DFT results

ordered Mg0.5Zn0.5Te (P-4m2) / RPBE / mean electron effective mass: 0.13 electron masses
ordered Cs0.5Rb0.5 (010) surface (P21/m), 21.0-Å-thick slab / GGA-PBEsol / mean distance to the nearest neighbour: 4.955 Å / distance between the film's outermost nuclei: 16.92 Å / shortest distance between two atoms: 4.928 Å
CoAl, (001) thin film, thickness t ≈ 12 Å (ordered-cell indices), Ag substitution at the outermost Al sites / RPBE / density of states within about 0.2 eV of the Fermi level: 0.906 states/eV per atom / spin polarisation near the Fermi level: -48.47 % / largest spin moment on one atom: 1.403 μB
h-MgO (P63/mmc), (11-20) surface, 3.5 Å film / GGA-PBE / ionization potential: 5.5 eV [measured: MgO (Fm-3m): ionisation energy 9.1 eV (UPS)]
ZrN (Cmcm), at a (11-20) biaxial strain of -1.5% / GGA-PBEsol / lattice constant a: 3.193 Å / lattice constant b: 5.400 Å / lattice constant c: 5.360 Å
LaPd2Sb2 (100) surface (P4/nmm), 4.6-Å-thick slab / GGA-PBEsol / density of states within about 0.2 eV of the Fermi level: 0.560 states/eV per atom
rock-salt HfN (Fm-3m) / PET-OMat-S (machine-learned potential) / bulk modulus: 255 GPa [measured: bulk modulus 260 GPa]
Al4Ga2As3I3 (Cm) / r2SCAN+rVV10 (remark: doubtful: it includes the strain energy of another functional's geometry) / energy of mixing from Ga2AsI and Al2AsI in the Cm structure: 9.241 meV/atom
Ta2O5 (010) surface (Cmmm), 6.5-Å-thick slab / BLYP / electron affinity: 3.3 eV [measured: Ta2O5 (phase not stated): electron affinity 3.3 eV]
Si2CO2 (I-4m2), freestanding sheet, 2 layers thick / HSE06@PBE / ionization potential: 7.9 eV
Li4BaN2 (110) surface (I41/amd), 6.8-Å-thick slab / GGA-PBEsol / surface energy: 1.1 J/m²
Al4As3N (Pm-3m) / r²SCAN / density: 4.513 g/cm³ / mean distance to the nearest neighbour: 2.517 Å / lattice constant a: 5.034 Å / mean distance from N to its 6 nearest neighbours: 2.517 Å / mean distance from As to its 6 nearest neighbours: 2.517 Å
ordered Si1.5Ge0.5C (I-4m2) / MACE-MPA-0 (machine-learned potential) (remark: doubtful: it relaxed to a cell whose proportions differ from the given one's by over 8%) / elastic constant C44: 69.62 GPa
fcc Co (111) surface, 10.0-Å-thick slab / GGA-PBE (remark: doubtful) / surface energy: 2.5 J/m² [measured: Co (Fm-3m): mean surface energy 2.282 J/m² (high temperature, near melting point)]
elpasolite Cs2NaLaCl6, Ca_{Na} defect, 1 out of 4 / PBEsol+D3(BJ) (remark: doubtful: the moment doesn't fit the electron count, so bands are partly filled on this k-mesh) / net spin moment of the cell: 0.508 μB / largest spin moment on one atom: 0.086 μB
MgSiO3 (100) surface (C2/m), 5.2-Å-thick slab / MACE-MPA-0 (machine-learned potential) / surface energy: 0.8 J/m²